Simulation summary

1. MgZnO2 (R-3m), +0.75% biaxial strain in the (0001) plane: PBE volume 10.0 Å^3/atom
2. tetragonal AlTaO$_4$ (aluminum tantalum oxide) (#119): PET-MAD-S 1.6 (machine-learned potential) volume 11.4 Å^3/atom; vs experiment: AlTaO4 (C2/m): volume = 11.73 Å³/atom (diffraction)